Computed values

* cubic Gd2NiRh (space group Fm-3m): r2SCAN volumetric mass density 9.86 g/cc, energy relative to the most stable decomposition products 50 meV per atom, cohesive energy 5.04 eV atom⁻¹, D(EF) 0.56 per eV per atom
* trigonal CaZn2As2 (space group P-3m1): r2SCAN volumetric mass density 5.12 g/cc, energy relative to the most stable decomposition products -95 meV per atom, cohesive energy 2.96 eV atom⁻¹; vs lab value: density 5.06 g/cm³ (CaAl2Si2 type, X-ray density, X-ray diffraction)
* monoclinic AlHfF7 (space group P21): r2SCAN magnetization M 0.00 μ_B/atom
* tetragonal CaSO4 (calcium sulfate) (space group I41/amd): PBE magnetization M 0.00 μ_B/atom
* trigonal SnP2Se6 (space group P-31c): DD-RSH-CAM with spin-orbit coupling theoretical Eg^dir − Eg (DD-RSH-CAM) 0.08 eV
* orthorhombic InVO4 (indium vanadate) (space group Cmcm), element: Li: r²SCAN+U mean binding energy of lithium atoms occupying interstitial voids 2.25 eV atom⁻¹, average Li intercalation voltage 2.25 V, relative volume change on filling with lithium 0.1 %, number of Li atoms inserted per formula unit 1, energy of the Li-filled structure relative to competing phases 87 meV per atom
* Ag3HgF3 (space group R3m): HSE06 theoretical minimum direct energy gap 3.05 eV, volumetric mass density 7.55 g/cc, energy relative to the most stable decomposition products -25 meV per atom
* rhombohedral La2Cu9Al8 (space group R-3m): r2SCAN heat of formation -0.36 eV atom⁻¹
* Ca3SiO5 (space group P4/mmm), no spin: r2SCAN volumetric mass density 3.70 g/cc, cohesive energy 5.97 eV atom⁻¹; vs lab value: Ca3SiO5 (alite): density 3.21 g/cm³
* monoclinic CoNbO4 (space group C2/m): PET-OMAD isochore slope dP/dT at 300 K computed with a machine-learned force field 1.99 MPa/K
* monoclinic Tl3MoCl5 (space group C2): r2SCAN theoretical minimum direct energy gap 1.68 eV
* Li2CdSnS4 (space group Pmn21): r²SCAN+rVV10 volumetric mass density 3.45 g/cc, energy relative to the most stable decomposition products -12 meV per atom, cohesive energy 3.55 eV atom⁻¹
* tetragonal LaAgAs (space group P4/nmm): r2SCAN volumetric mass density 7.05 g/cc, energy relative to the most stable decomposition products 108 meV per atom, cohesive energy 4.34 eV atom⁻¹, D(EF) 0.42 per eV per atom
* tetragonal Ca2WPN5 (space group P4/nmm): r2SCAN V/N 12.6 Å3/atom
* Tl2TiCl5 (space group Cmmm): r2SCAN theoretical E_gap 0.00 eV
* BaBeGe2S6 (space group P1): r²SCANh V/N 22.3 Å3/atom
* tetragonal ThPdAsN (space group P4/nmm): r2SCAN energy relative to the most stable decomposition products -80 meV per atom, D(EF) 0.39 per eV per atom
* rhombohedral Na2Ag3SbO8 (space group R-3): r2SCAN heat of formation -0.90 eV atom⁻¹
* monoclinic Sr(ClO4)2 (strontium perchlorate) (space group C2/m): r2SCAN V/N 12.8 Å3/atom; vs lab value: Sr(ClO4)2 (Pbca): volume 14.79 Å³/atom (298 K, diffraction)
* Nb3Cu2As4 (space group R3m): r2SCAN volumetric mass density 7.74 g/cc, cohesive energy 4.73 eV atom⁻¹, D(EF) 0.327 per eV per atom
* orthorhombic WOsIr (space group Pnma): r2SCAN magnetization M 0.00 μ_B/atom
* monoclinic LiBiO2 (space group Cc): HSE06 theoretical E_gap 1.57 eV
* tetragonal GeSi2O6 (space group I-42d): r2SCAN magnetization M 0.00 μ_B/atom
* Tl2Ba3O5Br2 (space group I4/mmm): r2SCAN heat of formation -1.97 eV atom⁻¹